## Al$_3$As$_2$Sb [I$\bar{4}$m2, tetragonal], at the lattice parameters of Ga$_3$As$_2$Sb
PET-OMAD-S (machine-learned potential) results
remark: without LO-TO splitting
maximum zone-center phonon frequency (no LO-TO splitting): 364 cm^-1

## 1T-hafnium diselenide [P$\bar{3}$m1, trigonal], under +1.2% shear between [11$\bar{2}$0] and [0001]
PBE+D3(BJ) results
remark: without LO-TO splitting
maximum zone-center phonon frequency (no LO-TO splitting): 220 cm^-1

## ordered Mg$_{0.5}$Zn$_{0.5}$O [R3m, rhombohedral], (0001) in-plane biaxial strain of +0.5%
PBE results
remark: without LO-TO splitting
maximum zone-center phonon frequency (no LO-TO splitting): 524 cm^-1

## Li2NbBiO6 [R-3], -2% biaxial strain in the (11-20) plane
PET-MAD-S 1.6 (machine-learned potential) results
remark: without LO-TO splitting
maximum zone-center phonon frequency (no LO-TO splitting): 815 cm^-1

## Al$_2$NP [P3m1, trigonal], under +6.75% shear between [0001] and [1$\bar{1}$00]
PET-OMat-S (machine-learned potential) results
remark: without LO-TO splitting
maximum zone-center phonon frequency (no LO-TO splitting): 624 cm^-1

## HfTi6N7 [I4/mmm]
PET-OMat-S (machine-learned potential) results
remark: without LO-TO splitting
maximum zone-center phonon frequency (no LO-TO splitting): 603 cm^-1

## hexagonal close-packed iridium, ε$_{biax}$ = +2% in the (0001) plane, all other strains zero
PBEsol results
remark: without LO-TO splitting
maximum zone-center phonon frequency (no LO-TO splitting): 191 cm^-1

## AgCuAl$_2$ [P$\bar{3}$m1, trigonal]
PBE results
remark: without LO-TO splitting
maximum zone-center phonon frequency (no LO-TO splitting): 264 cm^-1

## TiO2 [P6222], +4.5% shear strain between [1-100] and [11-20]
PBEsol results
remark: without LO-TO splitting
maximum zone-center phonon frequency (no LO-TO splitting): 981 cm^-1
experiment: unstrained TiO2 (rutile, P42/mnm): highest zone-centre phonon = 826 cm⁻¹ (Raman)

## ordered Sn$_{0.5}$Si$_{0.5}$O$_2$ [Pc, monoclinic]
TPSS results
remark: without LO-TO splitting
maximum zone-center phonon frequency (no LO-TO splitting): 1071 cm^-1

## ordered SnZr$_{0.5}$Ti$_{0.5}$O$_3$ [Amm2, orthorhombic]
MACE-MPA-0+D3(BJ) (machine-learned potential) results
remark: doubtful: it relaxed to a cell whose proportions differ from the given one's by over 8%; without LO-TO splitting
maximum zone-center phonon frequency (no LO-TO splitting): 814 cm^-1

## RbCa4AsO3 [P-6m2], -0.8% uniaxial strain along [0001]
PBE results
remark: without LO-TO splitting
maximum zone-center phonon frequency (no LO-TO splitting): 478 cm^-1